Computed values

ScZnInO4 (#160), neutral In-on-Sc antisite, under +3% of biaxial strain in the (0001) plane, 28-atom cell by r2SCAN -> computed largest energy gap near the Fermi level 2.027 eV, computed E_gap (HOMO-LUMO) 2.027 eV
Bi2Te2Se (R-3m), sheet, 2 layers by PBE+D3(BJ) -> mean nearest-neighbor separation 3.050 angstrom, thickness between the outermost atoms 17.18 angstrom, mean interlayer distance 9.940 angstrom
rock-salt ScN (Fm-3m) by LDA -> mean density of states in a window of roughly ±0.2 eV centred on EF 0.031 states/eV per atom
Cs2NaScF6 (#225) by PBE (remark: doubtful: it includes the strain energy of another functional's geometry) -> formation energy from the elements -3.47 eV/atom
NbW3 (#65) by PBEsol -> mean density of states in a window of roughly ±0.2 eV centred on EF 0.407 states/eV per atom, average electron speed at the Fermi level 7.490 10⁵ m/s, modulus of rigidity (Hill average) 130.3 GPa, VRH Young's modulus 339.2 GPa, VRH Poisson's ratio 0.301, longitudinal wave velocity of the polycrystalline aggregate 5.245 km s⁻¹
SnSi2Ge3 (I-4m2), (100) surface, 4.0 Å film, hydrogen-capped by HSE06 -> computed band gap Eg 2.20 eV
ordered Sc0.6In0.4N (#71) by PET-OMAD-S (machine-learned potential) -> frequency of the lowest Γ-point optical mode (negative values denote imaginary frequencies) 111.0 1/cm
Ti2HfCN2 (#139), (110) surface plane, 8.8 Å film by r2SCAN (remark: doubtful: it includes the strain energy of another functional's geometry) -> surface energy per unit area 1.36 J m⁻²
phenacite-type germanium(IV) nitride, (0001) surface plane, 4.6 Å film by TPSS -> conduction band minimum below the vacuum level 5.50 eV
ordered Hf0.5Zr0.5O2 (#113), (001) surface plane, 6.4 Å film by HSE06@PBE -> computed band gap Eg 5.89 eV
Y2AlSi2 (#71), (100) surface plane, 4.1 Å film by PET-MAD-S 1.6 (machine-learned potential) -> surface energy per unit area 1.37 J m⁻²
Zr3C2 (#167), (0001) surface plane, 8.0 Å film by LDA (remark: doubtful: it includes the strain energy of another functional's geometry) -> surface energy per unit area 1.18 J m⁻²
calcite-type gallium borate, Zn on the B site, 1 in 8 by r2SCAN -> unit-cell parameter a 4.636 angstrom, unit-cell edge length c 14.21 angstrom, average of the 3 shortest interatomic distances from the doping site 1.775 angstrom, relative variation of the volume per atom 2.859 %
rock-salt ZrC (Fm-3m), (001) surface, 7.1 Å film by LDA (remark: doubtful: it includes the strain energy of another functional's geometry) -> surface energy per unit area 2.06 J m⁻²; vs experiment: ZrC (Fm-3m): mean surface energy = 0.9 J/m²
GeSi2N4 (#11), (010) surface plane, 7.4 Å film by PBEsol+D3 (remark: doubtful: it includes the strain energy of another functional's geometry) -> surface energy per unit area 2.87 J m⁻²
rock-salt lithium fluoride by PBEsol -> one-third of the trace of the high-frequency dielectric tensor 2.088, static refractive index n(0) averaged over directions 1.445, birefringence Δn (ne − no) 0.000; vs experiment: electronic permittivity = 1.92 (square of refractive index), refractive index = 1.392 (single crystal, visible)
MnFeNi (#156), (11-20) surface plane, 4.9 Å film by vdW-DF-C09 (remark: doubtful: it includes the strain energy of another functional's geometry) -> surface energy per unit area 3.73 J m⁻²
ordered AlP0.5As0.5 (#156), (11-20) surface plane, 7.9 Å film by HSE06 -> IP 6.12 eV
ordered Si0.5Ge0.5 (#187), Fe on the Si site, 1 in 18 by PET-OMat-S (machine-learned potential) -> energy of substitution 2.07 eV
Na2Te (Fm-3m), neutral Li interstitial, 24-atom cell by SCAN (remark: doubtful) -> total magnetization of the cell 0.202 μ_B, highest spin moment of any atom 0.013 μ_B
ordered W0.5Mo0.5Se2 (#187), neutral Se-site vacancy (next to 3 Mo), 24-atom cell, from the pure elements by PBE+D3(BJ) -> ΔEf 3.17 eV
TiSn3O8 (#156) by r2SCAN -> formation energy from the elements -1.83 eV/atom
Ga2AsP (P-4m2), neutral P-on-As antisite, 32-atom cell, from the pure elements by LDA -> ΔEf -0.20 eV
Sn2CGe (#160), (11-20) surface plane, 5.9 Å film by LDA -> conduction band minimum below the vacuum level 4.28 eV
rock-salt scandium monosulfide, (110) surface plane, 3.6 Å film by optB86b-vdW -> computed band gap Eg 0.00 eV; vs experiment: bulk ScS (Fm-3m): band gap = 0 eV (metallic, no gap)
SbVSe4, freestanding sheet by WC -> mean density of states in a window of roughly ±0.4 eV centred on EF 0.530 states/eV per atom, spin polarization around the Fermi energy 32.34 %, highest spin moment of any atom 0.633 μ_B
zinc tin nitride (#160), neutral Zn-on-Sn antisite, 28-atom cell, from the pure elements by PBE -> ΔEf 0.89 eV
WSSe (R3m) by MS2 -> computed minimum direct energy gap 1.837 eV; vs experiment: WSSe (alloy, P63/mmc): optical gap = 1.77 eV (1 layer, micro-photoluminescence peak)
rock-salt lithium chloride (#225), (110) surface plane, 3.6 Å film by LAK (remark: doubtful: it includes the strain energy of another functional's geometry) -> surface energy per unit area 0.34 J m⁻²
Ga5Al2As7 (Cm), neutral As vacancy (site 2 of 7), 42-atom cell by PBEsol -> average displacement of first-nearest-neighbor atoms away from the defect site -0.322 angstrom, max. displacement of host atoms 0.424 angstrom
white tin (tin), (100) surface plane, 5.9 Å film by PBE -> surface energy per unit area 0.34 J m⁻²; vs experiment: Sn (I41/amd): mean surface energy = 0.673 J/m² (at melting point, in vacuum, zero creep)
PbCdSSe (#160), (11-20) surface plane, 6.3 Å film by PBE -> IP 5.38 eV